Simulation summary

When CdTe (wurtzite, P63mc) is measured, the band gap is 1.53 eV (nanostructure, micro-photoluminescence). Within PBE, the point defect Bi(Te) in hexagonal CdTe (5.56% Bi doping, -3% biaxial strain in the (0001) plane) is found to have a theoretical widest DOS gap near the Fermi level EF of 0.274 eV and a theoretical HOMO-LUMO gap of 0.000 eV.